Crystal & Space group & System & Functional & Computed smallest direct gap [eV] & observed \\
\hline
InTe & R3m & sheet, 2 layers & r2SCAN+D3(BJ) & 1.469 & InTe (P63/mmc): band gap = 1.8 eV (film, 2 layers, scanning tunnelling spectroscopy) \\
zincblende CuCl & F-43m, no. 216 & - & HSE & 2.463 & band gap = 3.4 eV (direct) \\
diamond cubic Si(001) surface & - & hydrogen-terminated film, 20.4 Å thick & GLLB-SC & 1.413 & bulk Si (diamond, Fd-3m): smallest direct gap = 3.4 eV (approximate) \\
GaAl2PAs2(11-20) surface & P3m1, no. 156 & film thickness 4.0 Å & PBE0@PBE & 3.432 & - \\